Crystal & Symmetry & System & Method & Result & observed \\
\hline
Ag4Bi2Ca & R-3m & - & PBE & cell parameter a 4.860 Å; c lattice constant 24.47 Å; ρ 8.855 g/cm3; avg. NN distance rNN 2.990 Å & - \\
Au2GeLi4Pb & R3m & - & PET-OMAD-S (machine-learned potential) & single-crystal elastic constant C44 20.24 GPa & - \\
O5WZr & Pm & biaxially strained by +1% in the (001) plane & BLYP & calculated min. direct gap 1.097 eV & - \\
calcium disilicide & P-3m1 & keeping the BaSi2 lattice & PBE & calculated band gap 0.00 eV & unstrained CaSi2 (6-layer polytype, R-3m): band gap 0 eV (metallic, no gap) \\